Relaxed structures from a DFT study of ZnTe (F-43m) with Br on 3.12% of the Te sites (5.6×10²⁰ cm⁻³); periodic array of neutral dopants, at the undoped r2SCAN+rVV10 lattice

They can include metastable forms, forms that only their symmetry keeps from distorting, and reference structures, such as a clean host or a free molecule. Many lattices were held, and may come from another functional.

A doped cell (1 Br, 31 Te and 32 Zn atoms), relaxed in r2SCAN on the undoped crystal's lattice:
64
Lattice="12.1628 0 0 0 12.1628 0 0 0 12.1628" pbc="T T T"
Zn 3.044 3.044 0.015
Zn 9.122 9.12 0.002
Zn 12.16 12.16 0.014
Te 1.521 1.521 1.519
Te 7.604 1.524 1.52
Te 4.565 4.566 1.52
Te 10.646 4.564 1.513
Te 1.525 7.605 1.518
Te 7.602 7.602 1.522
Te 4.565 10.645 1.513
Te 10.643 10.642 1.526
Zn 3.045 0 3.026
Zn 9.13 0.011 3.041
Zn 0 3.045 3.027
Zn 6.082 3.042 3.04
Zn 3.041 6.082 3.039
Zn 9.128 6.084 3.039
Zn 0.011 9.128 3.04
Zn 6.084 9.127 3.042
Te 4.558 1.511 4.565
Te 10.652 1.537 4.568
Te 1.511 4.558 4.564
Te 7.6 4.566 4.559
Te 4.565 7.598 4.56
Te 10.646 7.611 4.559
Te 7.612 10.645 4.558
Te 1.537 10.65 4.568
Zn 3.086 3.086 6.036
Zn 12.121 12.122 6.041
Zn 6.098 0 6.076
Zn 9.106 3.043 6.079
Zn 0.001 6.097 6.076
Zn 6.082 6.081 6.089
Zn 3.045 9.108 6.08
Zn 9.128 9.127 6.087
Br 1.521 1.521 7.601
Te 7.602 1.52 7.603
Te 4.556 4.556 7.615
Te 10.653 4.554 7.584
Te 1.521 7.603 7.602
Te 7.605 7.605 7.602
Te 4.555 10.653 7.584
Te 10.651 10.65 7.618
Zn 6.097 3.045 9.126
Zn 3.045 6.097 9.124
Zn 9.132 6.081 9.111
Zn 6.081 9.132 9.111
Zn 12.161 9.108 9.126
Zn 9.108 12.16 9.127
Zn 12.124 3.083 9.161
Zn 3.082 12.122 9.163
Te 4.555 1.536 10.635
Te 10.651 1.507 10.634
Te 1.537 4.555 10.635
Te 7.613 4.565 10.64
Te 4.564 7.613 10.639
Te 10.643 7.597 10.645
Te 7.597 10.642 10.645
Te 1.507 10.651 10.635
Zn 6.081 0.011 12.159
Zn 9.129 3.036 12.159
Zn 0.011 6.08 12.158
Zn 6.085 6.087 12.155
Zn 3.037 9.129 12.158
